C12H8CdN8S2 (P-1): theory against experiment

Volume. Experiment gives 12.05 Å³/atom (173 K, diffraction). Calculations give 11.51 Å³/atom with r²SCAN+rVV10.